Y<sub>6</sub>MnBi<sub>2</sub> (P-62m)
functional: r2SCAN
bulk modulus K: 55 GPa

Ti<sub>8</sub>C<sub>3</sub>N<sub>4</sub> (I4/mmm)
functional: r2SCAN
bulk modulus K: 254 GPa

CuCdAlTe<sub>3</sub> (Cc)
functional: r2SCAN
bulk modulus K: 49 GPa

BiSc<sub>3</sub>Te<sub>3</sub> (P2<sub>1</sub>/m)
functional: r²SCAN+rVV10
bulk modulus K: 46 GPa

Y<sub>5</sub>Mg<sub>4</sub>Ru<sub>4</sub> (I4/m)
functional: r2SCAN
bulk modulus K: 80 GPa

Sc<sub>2</sub>UO<sub>6</sub> (P4<sub>2</sub>/mnm)
functional: r2SCAN
bulk modulus K: 170 GPa

Ca<sub>3</sub>In<sub>4</sub>Sn (Cmcm)
functional: r²SCAN+rVV10
bulk modulus K: 44 GPa

BaSiP<sub>2</sub> (I-42d)
functional: r2SCAN
bulk modulus K: 58 GPa

NaBaTeF (P4/nmm)
functional: r²SCAN+rVV10
bulk modulus K: 37 GPa

B20 cobalt monosilicide
functional: r2SCAN
bulk modulus K: 247 GPa
experiment: bulk modulus = 207 GPa

Ti4CN2 (Cmcm)
functional: r2SCAN
bulk modulus K: 250 GPa

Hf<sub>5</sub>TiC<sub>6</sub> (C2/m)
functional: r2SCAN
bulk modulus K: 245 GPa

terbium titanate (Tb<sub>2</sub>Ti<sub>2</sub>O<sub>7</sub>) (Fd-3m)
functional: r2SCAN
bulk modulus K: 207 GPa
experiment: bulk modulus = 206.3 GPa (single crystal, 300 K, resonant ultrasound spectroscopy)

double perovskite strontium yttrium tantalate
functional: r²SCAN+rVV10
bulk modulus K: 154 GPa

MgMo<sub>2</sub>O<sub>4</sub> (Fd-3m)
functional: r²SCAN+U
bulk modulus K: 158 GPa

Cs<sub>2</sub>K<sub>2</sub>OI<sub>2</sub> (I4/mmm)
functional: r2SCAN
bulk modulus K: 12 GPa

BaY<sub>4</sub>Si<sub>5</sub>O<sub>17</sub> (P2<sub>1</sub>/m)
functional: r2SCAN
bulk modulus K: 118 GPa

chromium(III) telluride (Cr<sub>2</sub>Te<sub>3</sub>) (P-31c)
functional: r2SCAN
bulk modulus K: 45 GPa

Y<sub>3</sub>Te<sub>2</sub> (R-3m)
functional: r2SCAN
bulk modulus K: 55 GPa

germania (GeO<sub>2</sub>) (Fdd2)
functional: r2SCAN
bulk modulus K: 25 GPa
experiment: GeO2 (amorphous): bulk modulus = 24 GPa (adiabatic)

Th3Cu2Ge4 (C2/m)
functional: r2SCAN
bulk modulus K: 115 GPa

chromium arsenate (CrAsO<sub>4</sub>) (Pnma)
functional: r2SCAN
bulk modulus K: 109 GPa

FeNi<sub>8</sub> (I4/mmm)
functional: r2SCAN
bulk modulus K: 219 GPa

Y<sub>2</sub>B<sub>4</sub>C (Immm)
functional: r2SCAN
bulk modulus K: 165 GPa

Ti3V3Si2B (P-62m)
functional: r2SCAN
bulk modulus K: 164 GPa

AgZn2GaSe4 (I-42m)
functional: r2SCAN
bulk modulus K: 62 GPa

ZrSb (Cmcm)
functional: r2SCAN
bulk modulus K: 96 GPa

Bi3AsSe3 (P21/m)
functional: r2SCAN
bulk modulus K: 22 GPa

CaCdF<sub>4</sub> (I4<sub>1</sub>/amd)
functional: r²SCAN+rVV10
bulk modulus K: 105 GPa

Sc4AsS4 (I4/m)
functional: r2SCAN
bulk modulus K: 79 GPa

CuAlSeS (Cc)
functional: r²SCAN+rVV10
bulk modulus K: 83 GPa

cobalt orthoborate (Co<sub>3</sub>(BO<sub>3</sub>)<sub>2</sub>) (Pnnm)
functional: r2SCAN
bulk modulus K: 156 GPa